1. FeBaTe$_3$ [P$\bar{1}$]: DFT-r2SCAN E$_{form}$ -0.7 eV per atom
2. In$_4$CuPt$_5$ [Pmm2]: BEEF-vdW B$_0$ 121 GPa
3. HfVZn2 [R3m]: DFT-r2SCAN mass density 9.61 g/cm3, energy relative to competing phases 12 meV atom⁻¹, cohesive energy 3.70 eV per atom, D(E$_F$) 0.49 per eV per atom
4. V16Zn3Sn5 [P4/mmm]: DFT-r2SCAN E$_{form}$ -0.1 eV per atom
5. OsNa$_2$F$_7$ [P2$_1$/c]: DFT-r2SCAN (remark: the magnetic order is undecided) maximum local moment m$_{max}$ 0.49 μB, μ_0M_s 0.05 T, ferromagnetic stabilization energy relative to the lowest competing magnetic order 0.0 meV per magnetic atom
6. RuBa$_3$O$_5$ [Immm]: DFT-r2SCAN mass density 6.55 g/cm3, energy relative to competing phases 23 meV atom⁻¹, cohesive energy 5.33 eV per atom, D(E$_F$) 0.11 per eV per atom
7. LaPtC2 [Amm2]: derived from VASP (r2SCAN) and from the RPA on formation and cohesion (on r2SCAN's orbitals) absolute difference between the RPA and DFT formation energies 0.08 eV per atom
8. AgGaS$_2$ (silver thiogallate) [R$\bar{3}$m]: DFT-PBEsol B$_0$ 94 GPa [measured: AgGaS2 (I-42d): bulk modulus = 60 GPa (give or take 8, by high-pressure x-ray diffraction)]
9. W$_2$V$_3$CoTe$_{12}$ [P3m1]: DFT-r2SCAN volume 27 Å³/atom
10. CuWSi$_2$ [C2/m]: DFT-r2SCAN net magnetization 0.0 Bohr magnetons per atom
11. VO (vanadium monoxide) [R$\bar{3}$m]: DFT-HSE06 volume 10 Å³/atom [measured: VO (Fm-3m): volume = 8.74 Å³/atom (diffraction)]
12. NaCdBi [F-43m]: vdW-DF-cx theoretical energy gap 0.0 eV
13. double perovskite RuNiLa$_2$O$_6$: DFT-r2SCAN shear modulus G 53 GPa, tensile modulus 143 GPa
14. Al$_2$Ir$_4$FeB [Amm2], (001) surface: DFT-r2SCAN surface energy 2.2 J/m^2
15. CuPd$_5$Ir$_2$Mn$_4$ [P4/mmm]: DFT-r2SCAN mass density 11.70 g/cm3, cohesive energy 4.54 eV per atom, D(E$_F$) 0.463 per eV per atom
16. Sc2Ge2N4Se [Amm2]: r2SCAN+rVV10 E$_{form}$ -1.0 eV per atom
17. Ga$_2$Ni$_2$O$_5$ [P222$_1$]: r2SCAN+U (remark: the magnetic order is undecided) net magnetization 0.1 Bohr magnetons per atom
18. Fe6NiIr3 [R3m]: DFT-r2SCAN maximum local moment m$_{max}$ 3.26 μB, μ_0M_s 2.00 T, spin polarization ratio at the Fermi energy (absolute value) 71 %, ferromagnetic stabilization energy relative to the lowest competing magnetic order 29 meV per magnetic atom
19. K$_2$SnS$_3$ (potassium trithiostannate) [Pnma]: r2SCAN+rVV10 mass density 2.89 g/cm3, cohesive energy 3.50 eV per atom
20. AuCu$_4$Pd$_5$Ni$_2$ [Pmma]: DFT-r2SCAN mass density 11.44 g/cm3, energy relative to competing phases 24 meV atom⁻¹, cohesive energy 4.14 eV per atom, D(E$_F$) 0.50 per eV per atom
21. Mn$_7$V$_8$LiK$_{16}$H$_{48}$ [Fm$\bar{3}$m]: r2SCAN+rVV10 volume 12 Å³/atom
22. AlInScMnO$_6$ [P3m1]: DFT-r2SCAN (remark: the magnetic order is undecided) maximum local moment m$_{max}$ 3.07 μB, μ_0M_s 0.00 T
23. TaHfPd$_2$Se$_6$ [C2/m]: r2SCAN+rVV10 volume 23 Å³/atom
24. LiMgGaAlPbBi [P3m1]: DFT-r2SCAN mass density 6.14 g/cm3, cohesive energy 2.58 eV per atom, D(E$_F$) 0.187 per eV per atom